Simulation summary

Compound & Space group & Case & Theory & Remark & Result & measured \\
\hline
AlN3Sc4(10-12) surface & P6_3/mmc & - & DFT (r2SCAN) & - & work function Φ 3.05 eV & - \\
Ag3Pd6Sb & P2_1/m & - & DFT (r2SCAN) & - & ΔH_f -0.20 eV atom⁻¹ & - \\
Ca3O6W & P2_1/c & - & r2SCAN+U (on a learned potential's structures, which DFT didn't relax again where its forces were small, with any size correction from that potential's own relaxations) & - & migration energy for vacancy-mediated O diffusion along the most favorable pathway 1.10 eV & - \\
Li2TaO3 & Immm & (103) surface & DFT (r2SCAN) & - & surface energy σ 1.12 J/m² & - \\
Y2Zn17 & R-3m & - & DFT (r2SCAN) & - & shear modulus μ 64 GPa; Young's modulus 157 GPa & - \\
Ba3Fe10O20Sn(100) surface & C2/m & - & DFT (r2SCAN) & - & adsorption energy (E_ad) of an intact CH4 molecule with the exchange-correlation functional employed -0.18 eV & - \\
Ga2NV3 & P4_132 & - & r2SCAN+rVV10 & - & magnetic moment per atom 0.00 μB per atom & - \\
ZrPd6Zn & P4/mmm & (201) surface, slab: large & DFT (r2SCAN) & - & E_ads of OH (r2SCAN) -1.27 eV & - \\
Ni2Te & P-3m1 & - & r2SCAN+rVV10 & - & ρ 7.98 g/cc; energy relative to competing phases 18 meV per atom; crystal binding energy relative to isolated atoms 4.20 eV atom⁻¹; DOS(E_F) 0.61 per eV per atom & - \\
α-S3Sm2 & - & - & DFT (r2SCAN) & 4f levels left out & calculated bandgap energy 0.87 eV & band gap = 1.71 eV (orthorhombic) \\
CsCl-type CdLa(211) surface & Pm-3m & - & DFT (r2SCAN) & - & work function Φ 3.02 eV & - \\
Ga2HgSe2 & R-3m & - & hybrid DFT (HSE06) & - & calculated bandgap energy 1.70 eV & - \\
UHfTa2C4 & R3m & - & DFT (r2SCAN) & - & ΔH_f -0.72 eV atom⁻¹ & - \\
ordered BeSiSb0.5P1.5 & C2 & - & DFT (r2SCAN) & - & electronic contribution to the dielectric constant from r2SCAN 9.93 & - \\
CsAlO2 & Fd-3m & (111) surface & HSE06, as a correction to r2SCAN+rVV10 & from the mean of two faces 1.7 eV apart; about 0.6 eV less on a face of like energy & ionisation energy calculated with HSE06 5.30 eV; hybrid-functional (HSE06) electron affinity at the most stable facet -1.05 eV & - \\
inverse trirutile Cr2WO6 & P42/mnm & - & r2SCAN+U & - & OH* binding free energy ΔG_OH 1.02 eV; overpotential for the oxygen evolution reaction (OER) 0.50 V; reaction Gibbs energy ΔG of the OH-to-O step 1.28 eV & - \\
Co2O8SrV2 & I4_1cd & - & r2SCAN+U & - & K_0 94 GPa & - \\
Ga3NO3 & Ima2 & - & DFT (r2SCAN) & - & V/N 10.3 Å^3/atom & - \\
CdGe2Na2Se6 & Cc & Cl_i & r2SCAN+rVV10 & - & binding energy E_b of one inserted Cl atom 0.22 eV; partial atomic volume of a single added Cl atom 26.5 Å³; ΔM_tot of the cell on adding one Cl atom 1 Bohr magnetons & - \\
Pt3Sn2(101) surface & Pnma & - & DFT (r2SCAN) & - & work function Φ 4.70 eV & - \\
AsTbTe & Pnma & - & DFT (r2SCAN) & - & K_0 63 GPa & - \\
Nb8Ga & Fmmm & - & DFT (r2SCAN) & - & ρ 8.46 g/cc; energy relative to competing phases 67 meV per atom; crystal binding energy relative to isolated atoms 6.09 eV atom⁻¹; DOS(E_F) 0.87 per eV per atom & - \\
Li3DyPd8Sn4 & P4/mmm & (201) surface & DFT (r2SCAN) & - & surface energy σ 0.99 J/m² & - \\
Ca7CoF48Nb8 & P-1 & - & hybrid DFT (HSE06) & - & calculated bandgap energy 2.26 eV & - \\
Ba2O7Ta2 & Cmcm & - & hybrid DFT (HSE06) & - & calculated bandgap energy 4.42 eV & - \\
Ga6O14Sr5 & P2_1/c & Mn_Ga & r2SCAN, against HSE06's band edges & - & donor level below the CBM 2.54 eV; acceptor ionization energy 3.23 eV; depth of the defect's deepest level from the nearer band edge 2.22 eV & - \\
Al2ZnZr(111) surface & P4/mmm & - & RPBE & on (111), C next to Al and Zr, O to Zr & activation barrier E_a for dissociating gaseous CO2 on the surface, calculated with the RPBE functional 0.10 eV & - \\
Au2Mg7Pt2(100) surface & Imm2 & - & DFT (r2SCAN) & - & work function Φ 3.80 eV & - \\
B2CoW2 & Immm & - & r2SCAN+rVV10 & - & V/N 10.1 Å^3/atom & volume = 10.26 Å³/atom (diffraction) \\
β-GeSe2 & - & - & an optimally tuned hybrid with spin-orbit coupling & - & calculated bandgap energy 2.96 eV & band gap = 2.5 eV (crystalline) \\
AsSSc(001) surface & P4/nmm & - & r2SCAN+rVV10 & - & surface energy σ 0.77 J/m² & - \\
Ta8ON11 & Pm & no spin & DFT (r2SCAN) & - & ΔH_f -1.38 eV atom⁻¹ & - \\